Simulation summary

* aluminium telluride (R3): PBEsol (remark: without LO-TO splitting) highest zone-center phonon 393 cm⁻¹
* ZrSSe, sheet, +1% biaxial strain in its plane: PBEsol (remark: without LO-TO splitting) highest zone-center phonon 313 cm⁻¹
* Al6PAs2Sb3 (P3m1), +1.5% biaxial strain in the (0001) plane: PBEsol (remark: without LO-TO splitting) highest zone-center phonon 417 cm⁻¹
* SnSi3 (P-4m2): PET-OMAD-S (machine-learned potential) (remark: without LO-TO splitting) highest zone-center phonon 453 cm⁻¹
* SnGaAg (I4mm): PET-OMat-S (machine-learned potential) (remark: without LO-TO splitting) highest zone-center phonon 120 cm⁻¹
* lithium nitrate (R-3c), +2.25% uniaxial strain along [11-20], other dimensions held: PBEsol (remark: without LO-TO splitting) highest zone-center phonon 1407 cm⁻¹; vs experiment: unstrained LiNO3 (R-3c): highest zone-centre phonon = 1385 cm⁻¹ (single crystal, polarized Raman spectroscopy)
* Mo2GaLiO8 (P-1), -3.6% biaxial strain in the (010) plane: r2SCAN (remark: without LO-TO splitting) highest zone-center phonon 1004 cm⁻¹
* AlInSb2 (P-4m2), +1% uniaxial strain along [100], other dimensions held: PBE+D3(BJ) (remark: without LO-TO splitting) highest zone-center phonon 309 cm⁻¹